Simulation summary

CaCuAg [Imma] / rev-vdW-DF2 (remark: doubtful: it includes the strain energy of another functional's geometry) / formation energy -0.19 eV/atom
In2GaAl2N5 [R3m] / MACE-MPA-0 (machine-learned potential) / formation energy -0.58 eV/atom
Ag4Ge2S2Te3Se [P1] / PET-OMat-S (machine-learned potential) / formation energy -0.13 eV/atom
In<sub>2</sub>STe<sub>2</sub> [Cc] / LDA (remark: doubtful: it includes the strain energy of another functional's geometry) / formation energy -0.33 eV/atom
Zr6RhSn [Pm-3] / PBEsol / formation energy -0.39 eV/atom
HfTa5N6 [P-6m2] / LDA (remark: doubtful: it includes the strain energy of another functional's geometry) / formation energy -1.81 eV/atom
AlNiP [P4/nmm] / HSE06 / formation energy -0.53 eV/atom
CdGa2Te4 [R-3m] / optB86b-vdW (remark: doubtful: it includes the strain energy of another functional's geometry) / formation energy -0.24 eV/atom
WMoIrAl [F-43m] / r²SCAN / formation energy -0.32 eV/atom
Rb2SeF6 [Fm-3m] / HSE06 / formation energy -2.26 eV/atom
TlAlO<sub>2</sub> [P6<sub>3</sub>/mmc] / vdW-DF2 / formation energy -2.12 eV/atom
RhAl<sub>3</sub> [Cmcm] / PBEsol / formation energy -0.65 eV/atom
Sr<sub>2</sub>AuSb [Fm-3m] / HSE06 (remark: doubtful: it includes the strain energy of another functional's geometry) / formation energy -0.98 eV/atom
MgCdHg<sub>2</sub>S<sub>4</sub> [Pm] / PBEsol / formation energy -0.61 eV/atom
Pd<sub>2</sub>Si [Fm-3m] / rSCAN / formation energy -0.60 eV/atom; vs observed: Pd2Si (P-62m): formation enthalpy = -240 kJ/mol (298 K)
Sr<sub>3</sub>Al<sub>2</sub>MoO<sub>9</sub> [P-3m1] / r²SCAN / formation energy -3.07 eV/atom
TaNb<sub>2</sub>V<sub>2</sub> [Cm] / PET-MAD-S 1.6 (machine-learned potential) / formation energy 0.03 eV/atom
LaLiOSe [P4/nmm] / LDA / formation energy -2.61 eV/atom
MgSc<sub>2</sub>In [Pmmm] / HSE06 / formation energy -0.32 eV/atom
HfPt [Pmma] / PBEsol / formation energy -0.98 eV/atom; vs observed: HfPt (Cmcm): formation enthalpy = -226 kJ/mol (experimental value quoted from Gachon et al.)
Heusler NbRu<sub>2</sub>Ga [Fm-3m] / r²SCAN / formation energy -0.59 eV/atom
In<sub>3</sub>Ga<sub>2</sub>AsBi<sub>4</sub> [Imm2] / SCAN+rVV10 (remark: doubtful: it includes the strain energy of another functional's geometry) / formation energy -0.05 eV/atom
MgHgSn<sub>2</sub>P<sub>4</sub> [I-4] / WC (remark: doubtful: it includes the strain energy of another functional's geometry) / formation energy -0.14 eV/atom
LiVN2 [I-42d] / PET-MAD-S 1.6 (machine-learned potential) / formation energy -1.02 eV/atom
Ag4IClBr2 [I-4] / PBEsol / formation energy -0.37 eV/atom
MgCd3Ge2O8 [R-3m] / r²SCAN / formation energy -1.73 eV/atom
Ta4BN [I-4m2] / r2SCAN+rVV10 (remark: doubtful: it includes the strain energy of another functional's geometry) / formation energy -0.61 eV/atom
Pt<sub>4</sub>SiGe [Imma] / HSE06 / formation energy -0.61 eV/atom
Ta<sub>2</sub>W<sub>3</sub>Ru<sub>4</sub> [P-3m1] / HSE06 (remark: doubtful: it includes the strain energy of another functional's geometry) / formation energy -0.04 eV/atom
PbSn<sub>5</sub>S<sub>6</sub> [C2/m] / SG4 / formation energy -0.45 eV/atom
CsRbCa2As2 [P4mm] / HSE06 / formation energy -0.95 eV/atom
ZrTiSi2 [Amm2] / HSE06 / formation energy -0.88 eV/atom